crystal & space group & case & method & remark & result & observed \\
\hline
L12 PtPd3 & No. 221 & (001) biaxial strain, ε = -3% & r2SCAN meta-GGA & without LO-TO splitting & highest zone-center phonon 230 cm⁻¹ & - \\
Mg2CuN2 & No. 12 & - & SevenNet-l3i5 (machine-learned potential) & - & lowest optical phonon at the zone centre (negative if imaginary) 112.2 cm⁻¹ & - \\
Ti2AgAl3 & No. 156 & - & HSE06 hybrid DFT & - & volume 16.8 Å³ per atom & - \\
gamma-silicon nitride & - & (111) plane strained biaxially by +3%, remaining dimensions unchanged & HSE06 hybrid DFT & - & calculated band gap 4.08 eV & unstrained Si3N4 (γ, spinel, Fd-3m): band gap 5.05 eV (direct) \\
Ba3In2O5Se & No. 123 & - & HSE06 hybrid DFT & - & volume 18.9 Å³ per atom & - \\
Rb2AuCl & No. 225 & - & PET-OMat-S (machine-learned potential) & - & lowest optical phonon at the zone centre (negative if imaginary) 56.29 cm⁻¹ & - \\
thortveitite-type yttrium pyrosilicate & - & (001) biaxial strain, ε = -2% & DFT (PBEsol) & - & lowest optical phonon at the zone centre (negative if imaginary) 114.6 cm⁻¹; mean electronic relative permittivity 3.289; long-wavelength refractive index (mean over directions) 1.813 & unstrained Y2Si2O7 (phase not stated): refractive index 1.731 (at 589 nm, least principal value) \\
Cd2Zn2SeS3 & No. 5 & - & DFT (PBEsol) & - & volume 22.5 Å³ per atom & - \\
Ru2PtNi & No. 47 & - & DFT (PBEsol) & - & density of states within about 0.2 eV of the Fermi level 1.432 states/eV per atom; mean Fermi velocity 2.984 10⁵ m/s; shear modulus (Hill average) 143.9 GPa; Young's modulus (Hill average) 372.0 GPa; Poisson's ratio (Hill average) 0.293; longitudinal speed of sound in a polycrystal 5.830 km/s & - \\
MoPt5 & No. 65 & - & EAM (force field) & - & volume 15.2 Å³ per atom & - \\
CdHg3Te2Se2 & No. 5 & - & Stillinger-Weber (force field) & - & shear modulus (Hill average) 18.10 GPa; Young's modulus (Hill average) 48.09 GPa; highest zone-centre vibration of the computed cell 226.9 cm⁻¹; energy of mixing from CdHg3Se4 and CdHg3Te4 in the I-42m structure 5.941 meV/atom; Poisson's ratio (Hill average) 0.329; longitudinal speed of sound in a polycrystal 3.054 km/s & - \\
Al4NP2As & No. 25 & - & GFN1-xTB (tight binding) & - & volume 18.9 Å³ per atom & - \\
YGa3N4 & No. 160 & - & HSE06 hybrid DFT & - & volume 12.9 Å³ per atom & - \\
Ba3Lu2O7 & I4/mmm & +2% biaxial strain in the (110) plane & MACE-MPA-0 (machine-learned potential) & - & volume 17.7 Å³ per atom & - \\
PBiO5 & No. 15 & - & vdW-DF & - & hole mass (harmonic mean over directions) 2.706 m_e & - \\
Co2ZnSi & Cmmm & - & PBEsol+DMFT & - & largest lasting moment of a d shell in the paramagnet 0.174 μB; largest instantaneous moment of a d shell 1.311 μB; mass enhancement of the quasiparticles 1.435 & - \\
SrPb5Te6 & C2/m & at 3 GPa & r2SCAN meta-GGA & - & volume 33.3 Å³ per atom & - \\
VNi2Si3 & P-4m2 & - & SevenNet-l3i5 (machine-learned potential) & - & bulk modulus 179 GPa & - \\
ordered Sc0.5Al0.5N & No. 123 & (001) biaxial strain, ε = -1.2% & DFT (PBEsol) & - & calculated smallest direct gap 0.521 eV & - \\
PdPt2Bi2 & No. 166 & - & r2SCAN meta-GGA & - & volume 21.4 Å³ per atom & - \\
Sc3NiAu2 & No. 123 & lattice fixed to that of Sc3NiZn2 & HSE06 hybrid DFT & - & calculated band gap 0.00 eV & - \\
ordered In0.2Ga0.8Sb & No. 160 & - & HISS & - & calculated smallest direct gap 0.689 eV & - \\
Nb4CN3 & Fmm2 & - & MACE-MPA-0 (machine-learned potential) & - & volume 11.1 Å³ per atom & - \\
Gd3GaO6 & Cm & - & HSE06 hybrid DFT & - & volume 15.5 Å³ per atom & Gd3GaO6 (Cmc21): volume 13.89 Å³/atom (diffraction) \\
NaAg2InCl6 & R3 & - & WC & - & electron effective mass 0.41 electron masses & - \\
Hf3CN2 & No. 139 & - & DFT (PBEsol) & - & density of states within about 0.2 eV of the Fermi level 0.237 states/eV per atom; shear modulus (Hill average) 196.4 GPa; Young's modulus (Hill average) 477.4 GPa; elastic constant C11 533.4 GPa; elastic constant C12 201.1 GPa; elastic constant C13 112.3 GPa & - \\
double perovskite barium zinc tungstate & - & (110) biaxial strain, ε = +2.4% & DD-RSH-CAM & - & calculated band gap 5.52 eV & - \\
Ag4S3O3 & No. 1 & (100) biaxial strain, ε = -1% & HSE06 hybrid DFT & - & calculated smallest direct gap 0.983 eV & - \\
MgTiIrGa & No. 216 & - & vdW-DF3-opt1 & - & volume 14.8 Å³ per atom & - \\
VMoSi3Ge & Cm & +4.5% biaxial strain in the (100) plane & PET-MAD-S 1.6 (machine-learned potential) & - & lowest optical phonon at the zone centre (negative if imaginary) 144.6 cm⁻¹ & - \\
Ga2S2Te & No. 109 & - & DFT-LDA & - & formation energy -0.65 eV per atom & - \\
FeCo2Al4 & No. 139 & - & PBEsol+DMFT & - & largest lasting moment of a d shell in the paramagnet 0.179 μB; largest instantaneous moment of a d shell 1.633 μB; mass enhancement of the quasiparticles 1.393 & - \\